{"formula": "tetragonal AgIn₂SbTe₂", "sg": "I-4m2", "case": "start: HSE06", "xc": "G0W0 from HSE06", "lowest direct HSE06+G0W0 bandgap [eV]": 0.63, "excess of the smallest direct quasiparticle bandgap over the fundamental one in one-shot GW from HSE06 [eV]": 0.00}
{"formula": "monoclinic AgHgSbSe₂", "sg": "P2₁/m", "case": "start: HSE06", "xc": "G0W0 from HSE06", "lowest direct HSE06+G0W0 bandgap [eV]": 0.91, "excess of the smallest direct quasiparticle bandgap over the fundamental one in one-shot GW from HSE06 [eV]": 0.19}
{"formula": "HgBeS2", "sg": "I-42d", "case": "start: HSE06", "xc": "G0W0 from HSE06", "lowest direct HSE06+G0W0 bandgap [eV]": 3.15, "excess of the smallest direct quasiparticle bandgap over the fundamental one in one-shot GW from HSE06 [eV]": 0.00}
{"formula": "tetragonal Cu₂BeSiTe₄", "sg": "I-4", "case": "start: HSE06", "xc": "G0W0 from HSE06", "lowest direct HSE06+G0W0 bandgap [eV]": 1.84, "excess of the smallest direct quasiparticle bandgap over the fundamental one in one-shot GW from HSE06 [eV]": 0.33}
{"formula": "MgHgSn2As4", "sg": "I-4", "case": "start: HSE06", "xc": "G0W0 from HSE06", "lowest direct HSE06+G0W0 bandgap [eV]": 0.56, "excess of the smallest direct quasiparticle bandgap over the fundamental one in one-shot GW from HSE06 [eV]": 0.00}
{"formula": "Mg3ZnTe4", "sg": "P-43m", "case": "start: HSE06", "xc": "G0W0 from HSE06", "lowest direct HSE06+G0W0 bandgap [eV]": 3.59, "excess of the smallest direct quasiparticle bandgap over the fundamental one in one-shot GW from HSE06 [eV]": 0.00}
{"formula": "tetragonal Ba₂AgInO₄", "sg": "P4/mmm", "case": "start: HSE06", "xc": "G0W0 from HSE06", "lowest direct HSE06+G0W0 bandgap [eV]": 3.99, "excess of the smallest direct quasiparticle bandgap over the fundamental one in one-shot GW from HSE06 [eV]": 0.62}
{"formula": "Th3As4", "sg": "I-43d", "case": "start: HSE06", "lab value": "band gap = 0.43 eV (experimental value quoted from the Gmelin handbook)", "xc": "G0W0 from HSE06", "lowest direct HSE06+G0W0 bandgap [eV]": 0.81, "excess of the smallest direct quasiparticle bandgap over the fundamental one in one-shot GW from HSE06 [eV]": 0.22}
{"formula": "KMgBi", "sg": "P4/nmm", "case": "start: HSE06", "lab value": "band gap = 0.02 eV (single crystal, 5.2 K, scanning tunnelling spectroscopy)", "xc": "G0W0 from HSE06", "lowest direct HSE06+G0W0 bandgap [eV]": 1.34, "excess of the smallest direct quasiparticle bandgap over the fundamental one in one-shot GW from HSE06 [eV]": 0.00}
{"formula": "hexagonal La₃AgSiS₇", "sg": "P6₃", "case": "start: HSE06", "xc": "G0W0 from HSE06", "lowest direct HSE06+G0W0 bandgap [eV]": 3.26, "excess of the smallest direct quasiparticle bandgap over the fundamental one in one-shot GW from HSE06 [eV]": 0.16}
{"formula": "stannite-type Cu₂HgGeTe₄", "case": "start: HSE06", "xc": "G0W0 from HSE06", "lowest direct HSE06+G0W0 bandgap [eV]": 0.33, "excess of the smallest direct quasiparticle bandgap over the fundamental one in one-shot GW from HSE06 [eV]": 0.01}
{"formula": "Sc2Te3", "sg": "Fddd", "case": "start: HSE06", "xc": "G0W0 from HSE06", "lowest direct HSE06+G0W0 bandgap [eV]": 1.06, "excess of the smallest direct quasiparticle bandgap over the fundamental one in one-shot GW from HSE06 [eV]": 0.00}